## cubic V3Si
DFT-PBEsol results
cell volume per atom: 12.5 Å³/atom
observed: volume = 13.15 Å³/atom (diffraction)